DFT results

Q: What does hybrid DFT (HSE06) give for ordered Ga0.25Al0.75As0.75Sb0.25 (#156) (remark: without LO-TO splitting)?
A: The highest phonon wavenumber at q = 0 (without LO–TO splitting) is 380 1/cm.

Task: estimate the DFT-PBEsol result for Ba2 H6 Mg1 (#164) (remark: without LO-TO splitting).
Answer: highest phonon wavenumber at q = 0 (without LO–TO splitting) 1202 1/cm

Q: What does DFT-PBEsol give for H1 N1 Ti1 (#216) (on the lattice of ZrNH) (remark: without LO-TO splitting)?
A: The highest phonon wavenumber at q = 0 (without LO–TO splitting) is 826 1/cm.

Q: What does DFT-PBEsol give for Fe3 Mo1 Si2 (#123) (+0.8% uniaxial strain along [001]) (remark: without LO-TO splitting)?
A: The highest phonon wavenumber at q = 0 (without LO–TO splitting) is 436 1/cm.

Task: estimate the DFT (r2SCAN) result for Ge2 Ir1 Sr1 (#166) (+2.25% biaxial strain in the (0001) plane) (remark: without LO-TO splitting).
Answer: highest phonon wavenumber at q = 0 (without LO–TO splitting) 180 1/cm

Task: estimate the GAM result for SrZnPt2Sn (I-4m2) (remark: without LO-TO splitting).
Answer: highest phonon wavenumber at q = 0 (without LO–TO splitting) 145 1/cm

Q: What does PET-MAD-S 1.6 (machine-learned potential) give for B1 In3 N5 Sc1 (#160) (remark: without LO-TO splitting)?
A: The highest phonon wavenumber at q = 0 (without LO–TO splitting) is 1181 1/cm.

Q: What does DFT-PBEsol give for Ba2 Ga4 In1 Mg1 Zn2 (#21) (-1.5% biaxial strain in the (001) plane, other dimensions held) (remark: without LO-TO splitting)?
A: The highest phonon wavenumber at q = 0 (without LO–TO splitting) is 253 1/cm.

When P2 Si1 Zn1 (I-42d) is measured, the highest zone-centre phonon is 494 cm⁻¹ (optical phonon spectroscopy).
Task: estimate the DFT (r2SCAN) result for P2 Si1 Zn1 (#33) (remark: without LO-TO splitting).
Answer: highest phonon wavenumber at q = 0 (without LO–TO splitting) 501 1/cm

As measured, unstrained CuGaS2 (chalcopyrite, I-42d) has a highest zone-centre phonon of 372 cm⁻¹ (Raman spectroscopy).
Q: What does DFT-PBEsol give for chalcopyrite CuGaS2 (+1.5% biaxial strain in the (001) plane, other dimensions held) (remark: without LO-TO splitting)?
A: The highest phonon wavenumber at q = 0 (without LO–TO splitting) is 340 1/cm.

Task: estimate the DFT (r2SCAN) result for LiAgGa2S4 (I-42m) (+1.2% biaxial strain in the (001) plane) (remark: without LO-TO splitting).
Answer: highest phonon wavenumber at q = 0 (without LO–TO splitting) 392 1/cm

Task: estimate the DFT (r2SCAN) result for Co2 Ge1 Ni1 Si2 (#99) (on the lattice of RuCo2GeSi2) (remark: without LO-TO splitting).
Answer: highest phonon wavenumber at q = 0 (without LO–TO splitting) 399 1/cm

Task: estimate the DFT-PBEsol result for Ge1 Pd3 Pt3 Si2 (#174) (remark: without LO-TO splitting).
Answer: highest phonon wavenumber at q = 0 (without LO–TO splitting) 367 1/cm

Task: estimate the DFT (r2SCAN) result for Hg1 Pb2 Se1 Te2 (#1) (remark: without LO-TO splitting).
Answer: highest phonon wavenumber at q = 0 (without LO–TO splitting) 142 1/cm

Q: What does PET-MAD-S 1.6 (machine-learned potential) give for Mg1 Pd6 Sr1 (#123) (remark: without LO-TO splitting)?
A: The highest phonon wavenumber at q = 0 (without LO–TO splitting) is 260 1/cm.

Task: estimate the DFT-PBEsol result for Ga3 Hf2 Ir3 Mg3 Ti1 (#44) (+1.2% biaxial strain in the (001) plane) (remark: without LO-TO splitting).
Answer: highest phonon wavenumber at q = 0 (without LO–TO splitting) 355 1/cm

Q: What does DFT-PBEsol give for Ba4 Br1 I4 P1 (#12) (-1.6% biaxial strain in the (100) plane) (remark: without LO-TO splitting)?
A: The highest phonon wavenumber at q = 0 (without LO–TO splitting) is 200 1/cm.

Q: What does HISS give for Al1 In3 N1 Sb3 (#38) (+4.5% shear strain between [010] and [001]) (remark: without LO-TO splitting)?
A: The highest phonon wavenumber at q = 0 (without LO–TO splitting) is 476 1/cm.

Q: What does PET-OMAD-S (machine-learned potential) give for KSrMg4 (F-43m) (remark: without LO-TO splitting)?
A: The highest phonon wavenumber at q = 0 (without LO–TO splitting) is 232 1/cm.

Q: What does hybrid DFT (HSE06) give for Ir5 P1 Ti1 (#123) (on the lattice of TiPt5P) (remark: without LO-TO splitting)?
A: The highest phonon wavenumber at q = 0 (without LO–TO splitting) is 318 1/cm.

Q: What does DFT (r2SCAN) give for Al1 Nb1 Ru1 (#187) (remark: without LO-TO splitting)?
A: The highest phonon wavenumber at q = 0 (without LO–TO splitting) is 364 1/cm.

Q: What does DFT-PBEsol give for Au3 Ta1 Zn2 (#123) (remark: without LO-TO splitting)?
A: The highest phonon wavenumber at q = 0 (without LO–TO splitting) is 169 1/cm.

Q: What does HSE12s give for Ag1 Ba1 Ga1 Pd1 (#160) (remark: without LO-TO splitting)?
A: The highest phonon wavenumber at q = 0 (without LO–TO splitting) is 162 1/cm.

In the lab, CdTe (F-43m) at ambient pressure shows a highest zone-centre phonon of 141 cm⁻¹ (Raman scattering).
Q: What does DFT-PBEsol give for wurtzite CdTe (P63mc) (at 4 GPa) (remark: without LO-TO splitting)?
A: The highest phonon wavenumber at q = 0 (without LO–TO splitting) is 167 1/cm.

Task: estimate the DFT-PBEsol result for CsMg4As3 (P4/mmm) (remark: without LO-TO splitting).
Answer: highest phonon wavenumber at q = 0 (without LO–TO splitting) 308 1/cm

Task: estimate the DFT (r2SCAN) result for Ge1 Mg1 N4 Sc2 (#121) (on the lattice of MgSc2SiN4) (remark: without LO-TO splitting).
Answer: highest phonon wavenumber at q = 0 (without LO–TO splitting) 735 1/cm

Task: estimate the DFT-PBEsol result for H6 Ir1 La1 (#166) (-2.4% biaxial strain in the (11-20) plane) (remark: without LO-TO splitting).
Answer: highest phonon wavenumber at q = 0 (without LO–TO splitting) 2092 1/cm

Task: estimate the MACE-MPA-0 (machine-learned potential) result for ordered Ge0.5Sn0.5S0.5Se0.5 (#8) (remark: without LO-TO splitting).
Answer: highest phonon wavenumber at q = 0 (without LO–TO splitting) 252 1/cm

Q: What does MACE-MPA-0 (machine-learned potential) give for Ca1 Ir2 Zr1 (#123) (-3% biaxial strain in the (001) plane) (remark: without LO-TO splitting)?
A: The highest phonon wavenumber at q = 0 (without LO–TO splitting) is 235 1/cm.

Q: What does DFT-PBEsol give for Al1 As1 P1 Tl1 (#9) (remark: without LO-TO splitting)?
A: The highest phonon wavenumber at q = 0 (without LO–TO splitting) is 430 1/cm.

Measurements on unstrained CoSi (B20 cubic, P213) find a highest zone-centre phonon of 423.4 cm⁻¹ (single crystal, 40 K, inelastic neutron scattering).
Task: estimate the DFT-PBEsol result for B2 CoSi (-2.25% biaxial strain in the (001) plane, other dimensions held) (remark: without LO-TO splitting).
Answer: highest phonon wavenumber at q = 0 (without LO–TO splitting) 321 1/cm

Task: estimate the r2SCAN+D3(BJ) result for Al1 C1 Cl4 Cu1 O1 (#2) (+0.5% uniaxial strain along [100]) (remark: without LO-TO splitting).
Answer: highest phonon wavenumber at q = 0 (without LO–TO splitting) 2166 1/cm